First-principles data

a rhombohedral SrIrCuZn(11-20) slab (R3m, #160) (slab thickness = 10.7 Å) was studied in mBEEF, where its DOS near EF (about ±0.2 eV) equals 0.419 states/eV per atom. YLuS3 (Cmcm) was studied in optPBE-vdW, where its formation energy equals -2.26 eV/atom. rhombohedral Mg8ScPt6 (R-3, #148) was studied in PET-OMAD-S (machine-learned potential), where its formation energy equals -0.73 eV/atom. tetragonal AgAl (P4/mmm, #123) was studied in EAM (force field), where its mean atomic volume equals 16.7 Å3/atom. Experimentally, AgAl (R-3m) has a volume of 17.18 Å³/atom (diffraction). Within r²SCAN, Y2Pt4NiGa3 (C222) is found to have a lattice constant a of 5.697 angstrom, a cell parameter along the b axis of 5.710 angstrom and a cell length c of 10.94 angstrom. A neutral Np vacancy in tetragonal NpSbTe (P4/nmm, #129) (supercell size: 24 atoms) was studied in LDA, where its DOS near EF (about ±0.4 eV) equals 2.190 states/eV per atom, its near-EF spin polarization equals 86.67 % and its maximum local spin moment equals 3.479 μ_B. Substitutional Hf on the Ti site in tetragonal TiMo2 (I4/mmm, #139) (substituted fraction x = 1/9) was studied in HSE06, where its DOS near EF (about ±0.4 eV) equals 0.700 states/eV per atom. Ni substituting for Ga (site 2 of 2) in CdGa4O7 (C2/c) (1 in 8) was studied in r2SCAN+rVV10, where its net spin magnetisation per cell equals 3 μ_B and its maximum local spin moment equals 1.959 μ_B. Within SevenNet-l3i5 (machine-learned potential), tetragonal Sr2CuO2ClI (I4mm, #107) is found to have a minimum optical phonon frequency ω_min at the Γ point (imaginary modes negative) of 52.11 cm-1. Within GGA-PBEsol, monoclinic Ag4Sb3AsSe4 (Pm, #6) is found to have a mean atomic volume of 27.5 Å3/atom. Within EAM (force field), a tetragonal WPd3(100) slab (I4/mmm, #139) (slab thickness = 3.8 Å) is found to have a γ_surf of 1.74 J m⁻². Substitutional S on the Te site (site 2 of 4) in trigonal WMo2Se2Te4 (P3m1, #156) (substituted fraction x = 1/28) was studied in rVV10, where its calculated largest gap near EF equals 0.608 eV and its calculated energy separation between the highest filled and lowest empty states equals 0.608 eV. Within r²SCAN, the (110) surface of Ca5ZnIn4 (P4/mmm) (5.3 Å film) (remark: doubtful: the cells may differ in a second way, such as a distortion that only some of them made, so their differences needn't come from the stated change) is found to have a DOS near EF (about ±0.2 eV) of 0.585 states/eV per atom. Substitutional P on the As site (site 2 of 3) in tetragonal La2MnCo3As4 (P-4m2, #115) (substituted fraction x = 1/16) was studied in r²SCAN (remark: not the ground state), where its lattice constant a equals 4.206 angstrom, its cell length c equals 9.894 angstrom, its average distance from the impurity site to the 4 nearest atoms equals 2.265 angstrom and its change in average atomic volume equals -0.478 %. rhombohedral strontium fluorotitanate (R-3m, #166) was studied in HISS, where its CBM effective mass equals 4.88 m0. Within r²SCAN, a monoclinic Ba2CaNbO6(010) slab (C2/m, #12) (slab thickness = 8.9 Å) is found to have a work function of 5.74 eV. Substitutional Fe on the vanadium site (6-fold site) in rhombohedral V7Ni6 (R-3m, #166) (substituted fraction x = 1/28) was studied in MACE-MPA-0 (machine-learned potential), where its substitutional energy equals 0.10 eV. an orthorhombic Cd4HgSeTe4(100) slab (Imm2, #44) (slab thickness = 4.5 Å) was studied in HSEsol, where its calculated direct band gap equals 2.510 eV. Within GGA-PBEsol, trigonal Co2NiSi3 (P-3m1, #164) is found to have a mean atomic volume of 10.5 Å3/atom. Substitutional Sb on the S site in trigonal TaSnS2Se2 (P-3m1, #164) (substituted fraction x = 1/8) was studied in rev-vdW-DF2, where its substitutional energy equals 2.00 eV. Within GAM, the (0001) surface of TiGe2 (P6222) (11.3 Å film) is found to have a calculated E_gap of 0.00 eV. Experiment gives bulk TiGe2 (Fddd) a band gap of 0 eV (metallic, no gap). Within GGA-PBEsol, a neutral U vacancy (18-fold site) in tetragonal U3Si2C2 (I4/mmm, #139) (supercell size: 35 atoms) (remark: doubtful: the result may have an error that comes from the set-up or the analysis) is found to have a mean outward NN displacement Δr around the defect of 0.129 angstrom. an orthorhombic ordered Si0.5Sn0.5(100) slab (Pmna, #53) (H-terminated 6.3 Å slab) was studied in HSEsol+SOC (remark: doubtful: this k-mesh is coarse for a metal), where its E_vac − E_VBM equals 5.02 eV. Within WC, Ni2AgSn (Ama2) (remark: doubtful: it includes the strain energy of another functional's geometry) is found to have a formation energy of 0.04 eV/atom.